non-SCC DFTB (tight binding) predicts that 15R-CSi (-0.8% uniaxial strain along [11-20]) has a softest optical mode frequency at q = 0 (negative if unstable) of 172.6 cm-1.

vdW-DF2 predicts that C3FLiO9Y2 (P-6m2) has a directionally averaged hole effective mass (harmonic mean) of 1.826 m₀.

GW (G₀W₀@r2SCAN) predicts that NbPtTl intermetallic (F-43m) has a computed minimum vertical band gap of 1.159 eV.

Stillinger-Weber (force field) gives Cd3S4Se2Zn3 (P3m1) an average volume per atom of 23.2 Å3/atom.

MACE-MPA-0 (machine-learned potential) gives VRuRhZn intermetallic (F-43m) an average volume per atom of 13.6 Å3/atom.

GGA-PBEsol gives lithium rhodium selenide (LiRhSe2) (P-3m1) a ΔEf of -0.76 eV/atom.

r²SCAN gives ScOF (F-43m) an average volume per atom of 10.8 Å3/atom. Experimentally, ScOF (P21/c) has a volume of 11.46 Å³/atom (diffraction).

GGA-PBEsol gives V3Mo2 intermetallic (R-3m) a ρλ along the c-axis of 7.985 10⁻¹⁶ Ω m², a Poisson's ratio (Hill) of 0.351, a speed of sound (longitudinal, polycrystalline) of 6.329 km/s, a vt (polycrystal) of 3.030 km/s and a Debye temperature from elastic constants of 422.8 K.

GGA-PBEsol predicts that ordered Na1.75Li0.25O (Imm2) has a computed band gap of 1.12 eV.

MACE-MPA-0 (machine-learned potential) predicts that Au2AgZn intermetallic (R-3m) has a ΔEf of -0.09 eV/atom.

r²SCAN gives Ag3AuSe2 (R32) an average volume per atom of 25.7 Å3/atom. In the lab, Ag3AuSe2 (I4132) shows a volume of 20.62 Å³/atom (diffraction).

HSE predicts that stannite Cu2GeTe4Zn has a computed band gap of 0.50 eV.

rVV10 predicts that BCl (P42/nmc) (at 2 GPa) has an average volume per atom of 18.6 Å3/atom. Experimentally, BCl (P42/nmc) at ambient pressure has a volume of 22.29 Å³/atom (diffraction).

r²SCAN gives potassium cadmium tin sulfide (K2CdSnS4) (I-42m) (remark: without LO-TO splitting) an ω_max(Γ) of 355 cm-1.

r²SCAN predicts that hexagonal ILiO3 (-0.8% biaxial strain in the (0001) plane) has a length of lattice vector a of 5.433 Å, a c of 5.158 Å, a crystal density of 4.581 g/cc, an avg. NN distance rNN of 1.863 Å, a minimum distance from I to its nearest neighbors of 1.814 Å and a longest center-to-vertex distance in the I coordination polyhedron of 1.814 Å. In the lab, unstrained ILiO3 (P63) shows a = 5.481 Å and a density of 4.502 g/cm³ (305 K).

HSE predicts that B4 MgSe (+0.75% uniaxial strain along [1-100]) has an average volume per atom of 26.3 Å3/atom.